Calculated properties

Within r²SCAN, MgCdHgO3 (space group Cm) is found to have an enthalpy of formation of -1.42 eV atom⁻¹.
Within GGA-PBEsol, orthorhombic TaNb2 (space group Fmmm) (remark: doubtful: it includes the strain energy of another functional's geometry) is found to have an enthalpy of formation of 0.01 eV atom⁻¹.
When Sb2S3 (amorphous) is measured, the formation enthalpy is -147.3 kJ/mol (298 K, orange). Within SevenNet-l3i5+D3(BJ) (machine-learned potential), Sb2S3 (space group R-3m) is found to have an enthalpy of formation of -0.36 eV atom⁻¹.
rhombohedral In2BiGaO6 (space group R3) was studied in GGA-PBE, where its enthalpy of formation equals -1.49 eV atom⁻¹.
Measurements on NaTaO3 (orthorhombic perovskite, Pnma) find a formation enthalpy of -1378 kJ/mol (powder, 298 K, oxide melt solution calorimetry with thermochemical cycle). Within GGA-PBE, rhombohedral NaTaO3 (sodium tantalate) (space group R3c) (remark: doubtful: it includes the strain energy of another functional's geometry) is found to have an enthalpy of formation of -2.62 eV atom⁻¹.
Within GGA-PBEsol, VMoN2 (space group P-3m1) is found to have an enthalpy of formation of -0.98 eV atom⁻¹.
monoclinic ordered Ta2.5Nb0.5S2O2 (space group Pm) was studied in GGA-PBEsol, where its enthalpy of formation equals -1.53 eV atom⁻¹.
Within MACE-MPA-0 (machine-learned potential), trigonal Sn3Si8Ge (space group P31m) is found to have an enthalpy of formation of 0.12 eV atom⁻¹.
Cs2LiGaCl6 (space group R-3m) was studied in MACE-MPA-0 (machine-learned potential), where its enthalpy of formation equals -1.75 eV atom⁻¹.
orthorhombic BaLaGaO4 (space group P2_12_12_1) was studied in GGA-PBE, where its enthalpy of formation equals -2.72 eV atom⁻¹.
Within GGA-PBEsol, monoclinic ordered Zn0.5Hg0.5Te (space group Cm) is found to have an enthalpy of formation of -0.28 eV atom⁻¹.
In the lab, NbO2 (I) shows a formation enthalpy of -794.96 kJ/mol (single crystal, 298.15 K, oxygen bomb calorimetry). NbO2 (space group I41/a) was studied in SevenNet-l3i5 (machine-learned potential), where its enthalpy of formation equals -2.43 eV atom⁻¹.
An atomically thin sheet of monoclinic Hf2ZrS3Se3 (space group Cm) (1 layer) was studied in r²SCAN (remark: doubtful: it includes the strain energy of another functional's geometry), where its enthalpy of formation equals -1.67 eV atom⁻¹.
Within LAK, trigonal BaCd2P2 (space group P-3m1) (remark: doubtful: it includes the strain energy of another functional's geometry) is found to have an enthalpy of formation of -0.74 eV atom⁻¹.
orthorhombic Sc2AlN3 (space group Immm) was studied in GGA-PBEsol, where its enthalpy of formation equals -1.74 eV atom⁻¹.
orthorhombic GaTeCl (space group Pnnm) was studied in PBE+D3(BJ), where its enthalpy of formation equals -0.75 eV atom⁻¹.
monoclinic ordered Al0.75Ga0.25P0.5As0.5 (space group Pm) was studied in DFT-LDA, where its enthalpy of formation equals -0.48 eV atom⁻¹.
tetragonal CuNiAl (space group I4mm) was studied in GGA-PBE, where its enthalpy of formation equals -0.33 eV atom⁻¹.
In experiments on Rb2SnCl6 (Fm-3m), the formation enthalpy is -1529 kJ/mol, or -1.761 eV/atom (powder, 298 K, solution calorimetry). vacancy-ordered double perovskite rubidium hexachlorostannate was studied in GGA-PBE, where its enthalpy of formation equals -1.53 eV atom⁻¹.
Within optB88-vdW, orthorhombic PtNiZn2 (space group Pmmm) (remark: doubtful: it includes the strain energy of another functional's geometry) is found to have an enthalpy of formation of -0.38 eV atom⁻¹.
orthorhombic MoPt2 (space group Immm) was studied in PET-MAD-S 1.6 (machine-learned potential), where its enthalpy of formation equals -0.38 eV atom⁻¹.
Within PET-MAD-S 1.6 (machine-learned potential), triclinic ordered HfSnS2.5SeTe0.5 (space group P1) is found to have an enthalpy of formation of -1.00 eV atom⁻¹.
An atomically thin sheet of HfSn3S6Se2 was studied in r²SCAN, where its enthalpy of formation equals -0.74 eV atom⁻¹.
An atomically thin sheet of monoclinic ordered Bi2S0.5Se1.5Te (space group C2/m) (1 layer) was studied in PBE+D4, where its enthalpy of formation equals -0.33 eV atom⁻¹.
Measurements on MnP (Pnma) find a formation enthalpy of -96.3 kJ/mol (powder). orthorhombic MnP (manganese phosphide) (space group Pnma) was studied in r²SCAN (remark: doubtful: it includes the strain energy of another functional's geometry), where its enthalpy of formation equals -0.53 eV atom⁻¹.
Within PBE+D3(BJ), In4Si3GeO14 (space group R-3m) (remark: doubtful: it includes the strain energy of another functional's geometry) is found to have an enthalpy of formation of -2.10 eV atom⁻¹.
Within GGA-PBEsol, orthorhombic ordered Zr0.5Ti0.5Si2 (space group F222) (remark: doubtful: it includes the strain energy of another functional's geometry) is found to have an enthalpy of formation of -0.63 eV atom⁻¹.
Within SevenNet-l3i5 (machine-learned potential), rhombohedral ordered In0.5Al0.5ScO3 (space group R3) is found to have an enthalpy of formation of -2.86 eV atom⁻¹.
Within GGA-PBEsol, Sc2Zn2AlInO8 (space group Cm) is found to have an enthalpy of formation of -2.41 eV atom⁻¹.
Within SevenNet-l3i5 (machine-learned potential), hexagonal Mn2IrCoGe2 (space group P-6m2) is found to have an enthalpy of formation of -0.22 eV atom⁻¹.
Measurements on CaF2 (Fm-3m) find a formation enthalpy of -1219.6 kJ/mol. Within vdW-DF-cx, orthorhombic CaF2 (calcium fluoride) (space group Pmc2_1) (remark: doubtful: it includes the strain energy of another functional's geometry) is found to have an enthalpy of formation of -3.84 eV atom⁻¹.
Within rVV10, a sheet of Al3BN4 (remark: doubtful: it includes the strain energy of another functional's geometry) is found to have an enthalpy of formation of -0.84 eV atom⁻¹.